First-principles data

Task: estimate the PBE+D3(BJ) result for HfPtSe₄ (P2/m) (+1.2% biaxial strain in the (100) plane).
Answer: energy relative to the unstrained cell 2.236 meV/atom and mean in-plane stress, positive in tension 1.357 GPa

Q: What does DFT-PBEsol give for t-HfO₂ (+1.6% biaxial strain in the (001) plane, other dimensions held)?
A: The mean electronic relative permittivity is 5.137.
Measurements on unstrained HfO2 (phase not stated) find an electronic permittivity of 4 (from refractive index squared).

Task: estimate the DFT-PBEsol result for PtPdSi₂ (Pmn2₁) (-1% uniaxial strain along [100]).
Answer: volume 14.7 Å³ per atom

Q: What does PET-MAD-S 1.6 (machine-learned potential) give for CuZrH₆ (R-3m)?
A: The energy of formation is 0.06 eV per atom.

Task: estimate the hybrid DFT (HSE06) result for VPtSSe3 (P3m1) (+1.5% shear strain between [1-100] and [0001]).
Answer: theoretical band gap 0.00 eV

Q: What does DFT (r2SCAN) give for CdZnSe₂ (R3m) (remark: doubtful: it includes the strain energy of another functional's geometry)?
A: The energy relative to the P3m1 structure is -2.19 meV/atom.

Task: estimate the DFT-PBEsol result for Li2CoCl4 (Cmmm) (-4.5% biaxial strain in the (001) plane) (remark: doubtful: the gap is so narrow that the bands may be crossed or inverted).
Answer: theoretical band gap 0.14 eV

Q: What does DFT-PBEsol give for CoS₂ (Pa-3) (at 3 GPa)?
A: The net moment is 0.14 μB per atom.
Experiment gives CoS2 (pyrite, Pa-3) at ambient pressure a saturation moment per atom of 0.293 μB.

Task: estimate the hybrid DFT (HSE06) result for In₃GaP₄ (Pmm2) (on the lattice of In3GaAs4).
Answer: theoretical smallest direct gap 0.977 eV
Measurements on In0.75Ga0.25P (P63mc) find a band gap of 1.6 eV (nanostructure, 10 K, photoluminescence assigned to band-to-band emission).

Task: estimate the MACE-MPA-0 (machine-learned potential) result for ZrMoN₂ (P-6m2) (remark: doubtful: it relaxed to a cell whose proportions differ from the given one's by over 8%; without LO-TO splitting).
Answer: top optical phonon 461 cm⁻¹

Q: What does DFT-PBE give for CaFe₂Ga₃ (Cmcm)?
A: The energy of formation is -0.27 eV per atom.

Q: What does DFT-PBE give for Co₂NiSn₂S₂ (C2/m)?
A: The energy of formation is -0.34 eV per atom.